DFT results

WC run on zirconium oxide Zr3O5 (C2/c, #15) (remark: doubtful: it includes the strain energy of another functional's geometry) finished: E_f = -3.21 eV/atom
r²SCAN+rVV10 run on lanthanum iron zinc carbide LaFe2Zn2C (P4/mmm, #123), in the LaRu2Zn2C lattice finished: average DOS within approximately ±0.2 eV of the Fermi level = 0.660 states/eV per atom, degree of spin polarisation around EF = -24.10 %, highest spin moment of any atom = 2.633 Bohr magnetons
HSE06 run on VPtS3Se (Pm, #6), in the SnPtS3Se lattice finished: net spin moment = 0.20 μB per atom
HSE06 run on thallium titanium selenide TlTiSe2 (C2/c, #15) finished: net spin moment = 0.25 μB per atom
r2SCAN run on Mg-Ta-Co compound MgTaCo2 (Fm-3m, #225) finished: c12 = 118.5 GPa, c44 = 110.3 GPa, highest spin moment of any atom = 0.850 Bohr magnetons, ν (Hill average) = 0.262, polycrystalline P-wave velocity = 5.521 km/s, transverse wave speed cT in a polycrystalline solid = 3.135 km/s
mBEEF run on Sn7S6Se (R-3, #148), (11-20) biaxial strain, ε = +2.25% finished: cell volume per atom = 26.1 Å³ per atom
HSE06+D3(BJ) run on Bi2SbGaS6 (R3m) finished: computed smallest valence-to-conduction band gap at the same k-point = 1.033 eV, hole effective mass mh* harmonically averaged over directions = 0.531 mₑ
mBJ run on ε-FeSi (P213) finished: computed band gap Eg = 0.37 eV [observed: band gap 0.06 eV (B20 cubic chiral, single crystal, electrical resistivity)]
HSE06 run on Pt-Zn-Al compound Pt4Zn3Al (I4/mmm, #139) finished: bulk modulus = 191 GPa
PET-OMat-S (machine-learned potential) run on ytterbium cobalt oxide YbCo2O4 (P2/m, #10) finished: G_VRH = 51.80 GPa, aggregate Young's modulus Y (VRH) = 138.0 GPa, maximum zone-centre vibrational frequency of the computational cell = 613.1 cm⁻¹, ν (Hill average) = 0.332, polycrystalline P-wave velocity = 5.464 km/s, transverse wave speed cT in a polycrystalline solid = 2.739 km/s
PET-OMat-S (machine-learned potential) run on La-Mn-Sn compound LaMn2Sn2 (I4/mmm, #139) (remark: without LO-TO splitting) finished: highest optical phonon frequency at Γ = 204 cm⁻¹
PBEsol run on Fe-Sn compound Fe5Sn (C2/m, #12), FM state finished: E_f = 0.03 eV/atom
HSE06 run on CrWN2 (Cm) finished: highest spin moment of any atom = 3.188 Bohr magnetons
r2SCAN run on Ba-Sn compound BaSn2 (P6/mmm, #191) finished: cell volume per atom = 36.1 Å³ per atom [observed: BaSn2 (P-3m1): volume 34.65 Å³/atom (293 K, diffraction)]
PBEsol+U run on Sr2Mn2OSe2F2 (I4/mmm, #139), spins antiparallel between neighbouring (101) planes finished: highest spin moment of any atom = 4.488 Bohr magnetons
r²SCAN+D3(BJ) run on C8H6I4 (P-1, #2), at 4.5 GPa (remark: without LO-TO splitting) finished: highest optical phonon frequency at Γ = 3200 cm⁻¹
LDA run on SrCaMgPAs (Cmc21, #36) finished: computed smallest valence-to-conduction band gap at the same k-point = 1.293 eV
LDA run on CH7N7O4 (Pc), at 2 GPa finished: me* = 4.17 mₑ
r2SCAN run on lithium calcium ruthenium oxide LiCa2RuO6 (I4/m, #87), +1.6% axial strain in the [110] direction finished: computed band gap Eg = 0.00 eV
AM05 run on Ni-Ag-Cu compound Ni2AgCu3 (P4/mmm, #123) finished: average DOS within approximately ±0.2 eV of the Fermi level = 0.941 states/eV per atom
PBEsol run on CaMgTeSO8 (P3m1, #156) finished: me* = 0.54 mₑ
HSE06 run on magnesium niobium oxide Mg2Nb2O7 (C2/m, #12) finished: computed smallest valence-to-conduction band gap at the same k-point = 5.263 eV
rSCAN run on MgAgAs-type TiPtGe, -0.75% axial strain in the [110] direction (remark: doubtful) finished: me* = 0.55 mₑ
PBEsol run on Si2CN4 (Aea2, #41), (010) biaxial strain, ε = -1.5% finished: computed band gap Eg = 4.28 eV